* trigonal TiPtS3Se (P3m1, no. 156), +0.8% (0001) biaxial strain: r²SCAN+D3(BJ) (remark: without LO-TO splitting) highest phonon wavenumber at q = 0 (without LO–TO splitting) 353 cm^-1
* alpha-arsenic tritelluride (C2/m, no. 12): LDA (remark: without LO-TO splitting) highest phonon wavenumber at q = 0 (without LO–TO splitting) 193 cm^-1; vs lab value: highest zone-centre phonon 200 cm⁻¹ (alpha, monoclinic, powder, 300 K, Raman spectroscopy)
* D022 TaAl3 (I4/mmm), +2.25% shear strain between [100] and [001]: PET-OMAD-S (machine-learned potential) (remark: without LO-TO splitting) highest phonon wavenumber at q = 0 (without LO–TO splitting) 345 cm^-1
* tetragonal La4Pd3O8 (I4/mmm, no. 139): MACE-MPA-0 (machine-learned potential) (remark: without LO-TO splitting) highest phonon wavenumber at q = 0 (without LO–TO splitting) 546 cm^-1
* tetragonal Zn4SSe2Te (I-42m, no. 121), uniaxial strain ε = -2% along [001]: PBEsol (remark: without LO-TO splitting) highest phonon wavenumber at q = 0 (without LO–TO splitting) 299 cm^-1
* tetragonal IrRhCu2 (P4mm, no. 99): PET-OMat-S (machine-learned potential) (remark: without LO-TO splitting) highest phonon wavenumber at q = 0 (without LO–TO splitting) 240 cm^-1
* hexagonal CaZnOSe (P63mc, no. 186): SevenNet-0+D3(BJ) (machine-learned potential) (remark: without LO-TO splitting) highest phonon wavenumber at q = 0 (without LO–TO splitting) 553 cm^-1
* tetragonal AgHg2InS4 (I-42m, no. 121): PET-MAD-S 1.6 (machine-learned potential) (remark: without LO-TO splitting) highest phonon wavenumber at q = 0 (without LO–TO splitting) 298 cm^-1
* tetragonal TiAl2Si (I4/mmm, no. 139), fixed ZrAl2Si cell: HSE06 (remark: without LO-TO splitting) highest phonon wavenumber at q = 0 (without LO–TO splitting) 331 cm^-1
* InSiS3 (P-31m): LDA (remark: without LO-TO splitting) highest phonon wavenumber at q = 0 (without LO–TO splitting) 573 cm^-1
* hexagonal LuZr3 (P-6m2, no. 187): HSE06 (remark: without LO-TO splitting) highest phonon wavenumber at q = 0 (without LO–TO splitting) 144 cm^-1
* rhombohedral Hf2V3Mn (R-3m, no. 166): HSE06 (remark: without LO-TO splitting) highest phonon wavenumber at q = 0 (without LO–TO splitting) 306 cm^-1
* ferroelectric lithium tantalate (R3c, no. 161), at a pressure of 10 GPa: PBEsol (remark: without LO-TO splitting) highest phonon wavenumber at q = 0 (without LO–TO splitting) 932 cm^-1
* LaYPt2 (Amm2), +1.6% biaxial strain in the (001) plane, other dimensions held: MACE-MPA-0 (machine-learned potential) (remark: without LO-TO splitting) highest phonon wavenumber at q = 0 (without LO–TO splitting) 125 cm^-1
* trigonal Ge2SSeTe2 (P3m1, no. 156): r²SCAN+D3(BJ) (remark: without LO-TO splitting) highest phonon wavenumber at q = 0 (without LO–TO splitting) 339 cm^-1
* ThSi2-type yttrium disilicide (I41/amd, no. 141), uniaxial strain ε = +1.5% along [100]: PET-OMat-S (machine-learned potential) (remark: without LO-TO splitting) highest phonon wavenumber at q = 0 (without LO–TO splitting) 395 cm^-1
* rhombohedral Ga4Al3NAs6 (R3m, no. 160): PET-MAD-S 1.6 (machine-learned potential) (remark: without LO-TO splitting) highest phonon wavenumber at q = 0 (without LO–TO splitting) 602 cm^-1
* Ba4As2ClBr (P2/m), on the lattice of Sr4As2ClBr: SevenNet-l3i5 (machine-learned potential) (remark: without LO-TO splitting) highest phonon wavenumber at q = 0 (without LO–TO splitting) 182 cm^-1
* tetragonal VGeO4 (I-4, no. 82), -3% strain along [001], no Poisson relaxation: r²SCAN (remark: without LO-TO splitting) highest phonon wavenumber at q = 0 (without LO–TO splitting) 903 cm^-1
* rhombohedral Ba2LaBiO6 (R-3, no. 148): r²SCAN (remark: without LO-TO splitting) highest phonon wavenumber at q = 0 (without LO–TO splitting) 648 cm^-1
* cubic TiAsH (F-43m, no. 216): HSE06 (remark: without LO-TO splitting) highest phonon wavenumber at q = 0 (without LO–TO splitting) 329 cm^-1
* tetragonal CaCo2SiSb (I4mm, no. 107), +1.2% (001) biaxial strain: MACE-MPA-0 (machine-learned potential) (remark: without LO-TO splitting) highest phonon wavenumber at q = 0 (without LO–TO splitting) 324 cm^-1
* trigonal Ir2Ni (P-3m1, no. 164), uniaxial strain ε = +2% along [11-20]: LDA (remark: without LO-TO splitting) highest phonon wavenumber at q = 0 (without LO–TO splitting) 280 cm^-1
* ZnHfO3 (R3c): r²SCAN (remark: doubtful: two programs disagree under PBEsol; without LO-TO splitting) highest phonon wavenumber at q = 0 (without LO–TO splitting) 758 cm^-1